Within r²SCAN, demicheleite-(I) (BiSI) (space group Pnma) is found to have a length of lattice vector a of 8.746 angstrom and a cell length c of 10.715 angstrom. In experiments on it, a = 8.513, b = 4.176, c = 10.262 Å (powder X-ray diffraction, on the paper's own axes).
chalcopyrite CuInTe2 was studied in rVV10, where its B0 equals 43 GPa. Experimentally, it has a bulk modulus of 36 GPa.
Within PET-MAD (a learned potential that was trained on r2SCAN), at its own relaxed structure and not DFT's, σ-Ta2Al (space group P42/mnm) is found to have an enthalpy of formation of -0.30 eV per atom. Measurements on Ta2Al (P42/mnm) find a formation enthalpy of -34.2 kJ/mol (298 K, Knudsen effusion mass spectrometry).
Cs (space group Im-3m) was studied in AM05 (remark: from a calculation that gave no moduli), where its elastic stiffness c11 equals 2.1 GPa, its elastic stiffness c12 equals 1.7 GPa, its elastic stiffness c13 equals 1.7 GPa, its elastic stiffness c33 equals 2.1 GPa, its elastic stiffness c44 equals 1.4 GPa and its elastic stiffness c66 equals 1.4 GPa. Experimentally, Cs (Im-3m) has a C11 of 2.47 GPa (bcc, single crystal, 78 K), a C12 of 2.09 GPa (bcc, single crystal, 78 K) and a C44 of 1.48 GPa (bcc, single crystal, 78 K).
Within r2SCAN+rVV10, Reuss's bound at 300 K, orthorhombic CCsNS (space group Pnma, orthorhombic) is found to have a B0 of 13 GPa. Experimentally, it has a bulk modulus of 13.2 GPa (adiabatic).
Within r2SCAN+rVV10 with independent particles and HSE06's gap, where absorption reaches 1 per μm, KAsSe2 (space group Cc) (on the r2SCAN+rVV10 structure) (remark: by direct transitions alone, 0.12 eV above the indirect gap) is found to have a calculated optical (excitonic) gap of 2.42 eV.
Within BLYP, witherite (BaCO3) (space group Pnma, orthorhombic) is found to have a volume per atom of 16.4 Å^3/atom. Measurements on BaCO3 (Pnma) find a volume of 15.19 Å³/atom (diffraction).
Within PBE0, monoclinic BaGa2Ge2O8 (space group P21/c, monoclinic) (remark: of the electrons alone, at long wavelengths) is found to have a refraction index of 1.65 and a birefringence δ of 0.0220.
cotunnite (Cl2Pb) was studied in r2SCAN+D4, where its volume per atom equals 26.3 Å^3/atom. When it is measured, the volume is 25.91 Å³/atom (diffraction).
Within r2SCAN+D4, rock-salt SYb (space group Fm-3m, cubic) is found to have a volume per atom of 21.2 Å^3/atom. Experimentally, it has a volume of 22.87 Å³/atom (diffraction).
Within r2SCAN+D4, hexagonal Pb3Y5 (space group P63/mcm, hexagonal) is found to have an enthalpy of formation of -0.75 eV per atom. As measured, it has a formation enthalpy of -519 kJ/mol, or -0.672 eV per atom (give or take 0.037, by direct synthesis calorimetry).
Within HSE06+D3, half-Heusler TiNiSn (space group F-43m) is found to have an effective isotropic shear modulus μ of 85.8 GPa, an isotropic Young's modulus of 218 GPa, an isotropic Poisson's ratio of 0.269, an elastic stiffness c11 of 278 GPa, an elastic stiffness c12 of 96.7 GPa and an elastic stiffness c13 of 96.7 GPa. Experimentally, it has a shear modulus of 67.5 GPa (half-Heusler, isotropic polycrystal, printed as c44, RUS), a Young's modulus of 171.6 GPa (half-Heusler, polycrystal, RUS) and a Poisson's ratio of 0.271 (half-Heusler, polycrystal, hot-pressed).